Formula & Space group & Case & Theory & Remark & Result & expt. \\
\hline
Mg2CuI6 & C2/m & - & HSE06 hybrid DFT & - & density of electronic states g(E) within roughly 0.2 eV on either side of the Fermi level 0.571 states/eV per atom & - \\
ordered Ba0.5Sr0.5GaAl & P4mm & - & DFT (PBEsol) & doubtful & density of electronic states g(E) within roughly 0.2 eV on either side of the Fermi level 0.218 states/eV per atom & - \\
MoGe2 & Fddd & on the lattice of TiGe2 & DFT (PBEsol) & - & density of electronic states g(E) within roughly 0.2 eV on either side of the Fermi level 0.273 states/eV per atom; ħω_p (directional average) 1.567 eV; ρ × λ (directional average) 62.92 10⁻¹⁶ Ω m² & - \\
L12-ordered Au3Cu & - & -1.5% [111] uniaxial strain & TASK & - & density of electronic states g(E) within roughly 0.2 eV on either side of the Fermi level 0.303 states/eV per atom; Fermi-surface average of vF 9.685 10⁵ m/s & - \\
NbCuNi6 & Cmmm & under 8 GPa & WC & - & density of electronic states g(E) within roughly 0.2 eV on either side of the Fermi level 1.025 states/eV per atom & - \\
Ti2Ag2NiCuZn2 & P-4m2 & - & DFT-LDA & - & density of electronic states g(E) within roughly 0.2 eV on either side of the Fermi level 0.688 states/eV per atom & - \\
Au2P2Se3O & Cm & - & HSE06+D3(BJ) & - & density of electronic states g(E) within roughly 0.2 eV on either side of the Fermi level 0.126 states/eV per atom; polycrystalline shear modulus in the Voigt-Reuss-Hill approximation 16.26 GPa; E_Hill 43.02 GPa; Poisson's ratio νH in the Hill approximation 0.323; longitudinal wave speed cL in a polycrystal 2.956 km/s; vt (polycrystal) 1.510 km/s & - \\
Ti3WC3N & R3m & - & DFT (PBEsol) & - & density of electronic states g(E) within roughly 0.2 eV on either side of the Fermi level 0.344 states/eV per atom & - \\
TiAu3In2 & P4/mmm & - & HSE12s & - & density of electronic states g(E) within roughly 0.2 eV on either side of the Fermi level 0.295 states/eV per atom; degree of spin polarisation around EF 16.50 %; highest spin moment of any atom 1.024 Bohr magnetons & - \\
RuAl (ruthenium monoaluminide) & Cmme & - & r2SCAN+SOC & - & density of electronic states g(E) within roughly 0.2 eV on either side of the Fermi level 0.904 states/eV per atom & - \\
LuIrSi3 & I4mm & - & HSE06 hybrid DFT & - & density of electronic states g(E) within roughly 0.2 eV on either side of the Fermi level 0.193 states/eV per atom; polycrystalline shear modulus in the Voigt-Reuss-Hill approximation 65.96 GPa; E_Hill 172.1 GPa; C11 233.0 GPa; C12 76.81 GPa; C13 110.4 GPa & - \\
HfTaIr4Zn2 & P4/mmm & - & optB88-vdW & - & density of electronic states g(E) within roughly 0.2 eV on either side of the Fermi level 0.268 states/eV per atom & - \\
Ca4In & I4/m & - & TM & doubtful & density of electronic states g(E) within roughly 0.2 eV on either side of the Fermi level 0.907 states/eV per atom & - \\
Sr2IrPtIn4 & Amm2 & in the Sr2CoIrIn4 lattice & HSEsol & - & density of electronic states g(E) within roughly 0.2 eV on either side of the Fermi level 0.371 states/eV per atom & - \\
Cu2Ga3 & P-3m1 & +0.75% uniaxial strain along [0001] & DFT (PBEsol) & - & density of electronic states g(E) within roughly 0.2 eV on either side of the Fermi level 0.376 states/eV per atom; strain energy Es 0.400 meV atom⁻¹; stress along the uniaxial loading direction (positive for tension) 0.962 GPa & - \\
BaZnGa2Al & I-4m2 & - & DFT (PBEsol) & - & density of electronic states g(E) within roughly 0.2 eV on either side of the Fermi level 0.331 states/eV per atom; polycrystalline shear modulus in the Voigt-Reuss-Hill approximation 37.82 GPa; E_Hill 93.09 GPa; C11 102.1 GPa; C12 23.72 GPa; C13 45.07 GPa & - \\
PtRuAl2 & Fm-3m & - & vdW-DF2 & - & density of electronic states g(E) within roughly 0.2 eV on either side of the Fermi level 0.390 states/eV per atom; Fermi-surface average of vF 4.074 10⁵ m/s & - \\
HgO (mercury monoxide) & R3m & in the CdO lattice & DFT (PBEsol) & - & density of electronic states g(E) within roughly 0.2 eV on either side of the Fermi level 0.110 states/eV per atom & - \\
ScPdZn & Cmcm & - & DFT-LDA & - & density of electronic states g(E) within roughly 0.2 eV on either side of the Fermi level 0.566 states/eV per atom & - \\
TiPtS2Se2 & P-3m1 & at 6 GPa & GFN1-xTB (tight binding) & doubtful: it relaxed to a cell whose proportions differ from the given one's by over 8% & density of electronic states g(E) within roughly 0.2 eV on either side of the Fermi level 1.135 states/eV per atom & - \\
TaZrWSi6 & Fmm2 & - & HSE12s & - & density of electronic states g(E) within roughly 0.2 eV on either side of the Fermi level 0.178 states/eV per atom & - \\
CuAl2-type RhZr2 & - & - & MS-B86bl & - & density of electronic states g(E) within roughly 0.2 eV on either side of the Fermi level 1.311 states/eV per atom & - \\
La2AuCu & P4/mmm & - & r2SCAN meta-GGA & - & density of electronic states g(E) within roughly 0.2 eV on either side of the Fermi level 0.829 states/eV per atom; Fermi-surface average of vF 4.598 10⁵ m/s; ħω_p (directional average) 5.099 eV; Drude ħω_p (ab-plane component) 5.262 eV; c-axis Drude plasma frequency 4.756 eV; ρ × λ (directional average) 11.86 10⁻¹⁶ Ω m² & - \\
Cu & Fm-3m & -1% uniaxial strain along [001] & r2SCAN meta-GGA & - & density of electronic states g(E) within roughly 0.2 eV on either side of the Fermi level 0.285 states/eV per atom; Fermi-surface average of vF 11.41 10⁵ m/s; ħω_p (directional average) 9.280 eV; Drude ħω_p (ab-plane component) 9.281 eV; c-axis Drude plasma frequency 9.278 eV; ρ × λ (directional average) 6.550 10⁻¹⁶ Ω m² & unstrained Cu (Fm-3m): plasma energy 9.3 eV (optical constants), plasma energy 8.7 eV (Drude fit with constant interband permittivity) \\
Pd4GeSi & P4mm & - & vdW-DF3-opt2 & - & density of electronic states g(E) within roughly 0.2 eV on either side of the Fermi level 0.184 states/eV per atom & - \\
antiperovskite Gd3AlC & - & under biaxial strain of -3.6% in the (001) plane, other dimensions fixed & HSEsol & - & density of electronic states g(E) within roughly 0.2 eV on either side of the Fermi level 0.307 states/eV per atom; degree of spin polarisation around EF -9.29 %; highest spin moment of any atom 7.025 Bohr magnetons; strain energy Es 42.50 meV atom⁻¹; average in-plane stress (σxx + σyy)/2 (tensile > 0) -8.588 GPa & - \\
CeScSi & I4/mmm & under biaxial strain of -2% in the (001) plane & r2SCAN+SOC & - & density of electronic states g(E) within roughly 0.2 eV on either side of the Fermi level 1.286 states/eV per atom; highest spin moment of any atom 1.108 Bohr magnetons; max. abs. orbital moment on a single atom 0.223 Bohr magnetons & unstrained CeScSi (P-1): ordered moment 1.51 μB (for Ce, 1.5 K, neutron powder diffraction) \\
La2AsTe & P4/mmm & - & DFT (PBEsol) & - & density of electronic states g(E) within roughly 0.2 eV on either side of the Fermi level 0.414 states/eV per atom; Fermi-surface average of vF 6.412 10⁵ m/s; polycrystalline shear modulus in the Voigt-Reuss-Hill approximation 35.60 GPa; E_Hill 90.86 GPa; C11 113.2 GPa; C12 72.87 GPa & - \\
PdPtF6 & R-3 & - & r2SCAN meta-GGA & - & density of electronic states g(E) within roughly 0.2 eV on either side of the Fermi level 1.098 states/eV per atom & - \\
Nb5Mo3 & Cmmm & in the V5Mo3 lattice & r2SCAN+SOC & - & density of electronic states g(E) within roughly 0.2 eV on either side of the Fermi level 0.577 states/eV per atom & - \\
Zn2Si & Fm-3m & - & r2SCAN meta-GGA & - & density of electronic states g(E) within roughly 0.2 eV on either side of the Fermi level 0.190 states/eV per atom; Fermi-surface average of vF 10.22 10⁵ m/s & - \\
ScPdAg & Cmcm & in the ScPdZn lattice & SCAN & - & density of electronic states g(E) within roughly 0.2 eV on either side of the Fermi level 0.517 states/eV per atom & - \\